| Formula | Symmetry | Theory | Lattice constant a [Å] | Lattice constant c [Å] | experiment |
|---|---|---|---|---|---|
| 2H-tin(IV) sulfide | P-3m1, trigonal | r2SCAN+rVV10 | 3.661 | 5.966 | a = 3.67 Å (CdI2-type layered, single crystal, HRTEM) |